Calculated properties

Task: estimate the DFT (r2SCAN) result for BaSrAlTaO6 [F-43m].
Answer: mean atomic volume 12.3 Å3/atom

Task: estimate the HSE06+D3 result for Si3H12GaN [R3m].
Answer: mean atomic volume 12.4 Å3/atom

Q: What does DFT (r2SCAN) give for AlKSe2 [I4/mcm]?
A: The mean atomic volume is 26.2 Å3/atom.

Task: estimate the sX-LDA result for YSc2InN4 [Cmmm] (+0.5% biaxial strain in the (001) plane).
Answer: mean atomic volume 12.2 Å3/atom

Q: What does DFT (r2SCAN) give for zinc silicon phosphide [Pna21]?
A: The mean atomic volume is 18.9 Å3/atom.

Task: estimate the PET-MAD-S 1.6 (machine-learned potential) result for CuPt-ordered Ga2AsSb [R3m] (+3% biaxial strain in the (0001) plane).
Answer: mean atomic volume 27.1 Å3/atom

Task: estimate the DFT (r2SCAN) result for Al2CuZnLi4 [Cmmm].
Answer: mean atomic volume 14.7 Å3/atom

Task: estimate the HSE06+D3 result for ordered HfS1.5Se0.5 [Pm] ((100) biaxial strain, ε = -0.75%).
Answer: mean atomic volume 23.2 Å3/atom

Q: What does DFT (LDA) give for WV4Ti [F-43m] ((001) biaxial strain, ε = +2%)?
A: The mean atomic volume is 13.8 Å3/atom.

Task: estimate the DFT (LDA) result for Cd3Ir2Ag [P4/mmm].
Answer: mean atomic volume 16.3 Å3/atom

Q: What does DFT (LDA) give for Ruddlesden-Popper ZrBa2O4 [I4/mmm] (P = 12 GPa)?
A: The mean atomic volume is 15.0 Å3/atom.
Measurements on ZrBa2O4 (I4/mmm) at ambient pressure find a volume of 17.16 Å³/atom (diffraction).

Task: estimate the DFT (PBEsol) result for barium diselenide [I4/mmm].
Answer: mean atomic volume 31.8 Å3/atom
As measured, BaSe2 (C2/c) has a volume of 33.10 Å³/atom (diffraction).

Q: What does hybrid DFT (HSE06) give for ZnSi [R-3m] (remark: doubtful: it relaxed to a cell whose proportions differ from the given one's by over 8%)?
A: The mean atomic volume is 15.0 Å3/atom.

Q: What does OFR2 give for Hf2Zr2CN3 [P-3m1]?
A: The mean atomic volume is 11.9 Å3/atom.

Task: estimate the DFT (r2SCAN) result for WZr2N3 [P-3m1].
Answer: mean atomic volume 11.3 Å3/atom

Task: estimate the hybrid DFT (HSE06) result for Mg2Sr3BaSb3As [Cm].
Answer: mean atomic volume 34.1 Å3/atom

Q: What does DFT (PBEsol) give for Ru3Ir [Pm-3m]?
A: The mean atomic volume is 13.5 Å3/atom.

Q: What does vdW-DF give for Tl3Pd2 [P-3m1] ((10-10) biaxial strain, ε = -2.4%)?
A: The mean atomic volume is 25.0 Å3/atom.

Q: What does DFT (LDA) give for Sn2TiS6 [C2/m]?
A: The mean atomic volume is 20.3 Å3/atom.

Q: What does vdW-DF2 give for Co2CuIn [P4/mmm]?
A: The mean atomic volume is 14.8 Å3/atom.

Q: What does r2SCAN+rVV10 give for ordered AuBr1.5Cl0.5 [Pm] (P = 8 GPa)?
A: The mean atomic volume is 21.2 Å3/atom.

Q: What does MACE-MPA-0 (machine-learned potential) give for silicon carbide [P42/mnm] ((001) biaxial strain, ε = -1.6%)?
A: The mean atomic volume is 10.8 Å3/atom.
Experimentally, unstrained SiC (R3m) has a volume of 10.33 Å³/atom (diffraction).

Q: What does DFT (r2SCAN) give for orthorhombic magnesium germanium nitride [Pna21]?
A: The mean atomic volume is 11.7 Å3/atom.

Task: estimate the DFT (r2SCAN) result for SnSiGe2 [Pm] (+1% uniaxial strain along [010]).
Answer: mean atomic volume 25.1 Å3/atom

Task: estimate the DFT (PBEsol) result for Ta8Al [I4/mmm] (-0.5% biaxial strain in the (001) plane).
Answer: mean atomic volume 17.4 Å3/atom

Q: What does PET-OMAD-S (machine-learned potential) give for Al4In3P7 [R3m] (+2.4% axial strain in the [1-100] direction)?
A: The mean atomic volume is 22.7 Å3/atom.

Task: estimate the r2SCAN+SOC result for HfGe3Zr4N2 [Fmmm].
Answer: mean atomic volume 17.6 Å3/atom

Q: What does SevenNet-0 (machine-learned potential) give for Mo3TaCN3 [P3m1]?
A: The mean atomic volume is 12.4 Å3/atom.

Q: What does OFR2 give for ordered Sn0.5Ge1.5C [P3m1] ((0001) biaxial strain, ε = +1.6%)?
A: The mean atomic volume is 17.4 Å3/atom.

Q: What does DFT (r2SCAN) give for ScIrCoIn [I-4m2]?
A: The mean atomic volume is 15.7 Å3/atom.

Q: What does DFT (r2SCAN) give for Mg3BeTeS3 [R3m]?
A: The mean atomic volume is 22.7 Å3/atom.

Task: estimate the DFT (PBEsol) result for Sn4V3Ta [Amm2].
Answer: mean atomic volume 19.6 Å3/atom